Compound & Symmetry & Case & Functional & Remark & Result & experiment \\
\hline
Ta2P3 & C2/m & on the lattice of W2P3 & r²SCAN & - & calculated VBM–CBM gap 0.00 eV & - \\
FeCs2BrF6 & I4/mmm, no. 139 & +1.2% uniaxial strain along [110] & PBEsol+DMFT & - & largest local d moment surviving at long times in the paramagnet 4.792 μB; maximum short-time (τ = 0) d-shell moment 4.812 μB & - \\
Na2H11PO8 & Pmn21, no. 31 & +1.5% uniaxial strain along [100] & rVV10 & - & calculated lowest direct band-gap energy E_dir 4.991 eV & - \\
Ta7Mo & P4/mmm & -1% biaxial strain in the (001) plane & PBEsol & doubtful & strain-induced change in total energy 3.294 meV/atom & - \\
Fe3Ga intermetallic & Immm, no. 71 & - & PBEsol+SOC & - & D(E) averaged from about 0.2 eV below to about 0.2 eV above EF 0.759 states/eV per atom; largest atomic spin magnetic moment 2.263 μB; maximum on-site orbital magnetic moment (absolute value) 0.061 μB & Fe3Ga (Fm-3m): ordered moment 1.5 μB (for Fe, 298 K, site A) \\
rubidium germanium trichloride & Pmn21, no. 31 & - & PBEsol & - & lowest zone-center optical phonon frequency (negative if imaginary) -73.08 cm-1 & - \\
rhenium tin telluride (Re2Sn3Te10) & P-3m1, no. 164 & - & BEEF-vdW & - & V/N 30.9 Å³/atom & - \\
EuTaS4 & C2/c & - & SevenNet-0 (machine-learned potential) & - & Hill shear modulus 14.50 GPa; Hill-averaged Young's modulus 38.93 GPa; isotropic Poisson ratio (VRH) 0.342; longitudinal sound speed in the polycrystalline material 3.328 km/s; S-wave velocity of the polycrystalline material 1.629 km/s; Debye characteristic temperature from elastic data 190.6 K & - \\
α′-digallium trisulfide & Cc, no. 9 & - & PET-OMat-S (machine-learned potential) & - & V/N 22.9 Å³/atom & volume 21.34 Å³/atom (294 K, diffraction) \\
Co3GaAl2 intermetallic & I4/mmm, no. 139 & I4/mmm order with 67% unlike pairs & PBEsol+DMFT & - & largest local d moment surviving at long times in the paramagnet 0.169 μB; maximum short-time (τ = 0) d-shell moment 1.340 μB; quasiparticle mass enhancement 1/Z 1.420 & - \\
AuC6F5 & Cmcm, no. 63 & - & rev-vdW-DF2 & - & electron effective mass m* 0.94 m0 & - \\
ZnAuAgSiS4 & I-4, no. 82 & - & optB88-vdW & - & hole conductivity effective mass (directional harmonic mean) 0.979 m0 & - \\